| Crystal | Symmetry | Method | Remark | Formation energy per atom [eV per atom] | observed |
|---|---|---|---|---|---|
| KCdSbBrCl5 | #1 | PBEsol+D3(BJ) | doubtful: it includes the strain energy of another functional's geometry | -1.29 | - |
| Au4Sc | #87 | optPBE-vdW | - | -0.57 | formation enthalpy = -0.5939 eV/atom (high-temperature direct synthesis calorimetry) |
| HfTaMo2 | #123 | PET-OMAD-S (machine-learned potential) | - | -0.07 | - |
| Tl2Ga2AlN5 | R3m | r2SCAN+SOC | - | -0.09 | - |
| TiSiC2 | #156 | r2SCAN | - | -0.26 | - |
| InVSe2 | #187 | r2SCAN | - | -0.67 | - |
| HfRu2In | Fm-3m | LDA | - | -0.41 | - |
| MoCrN | P4/nmm | PBEsol | - | -0.38 | - |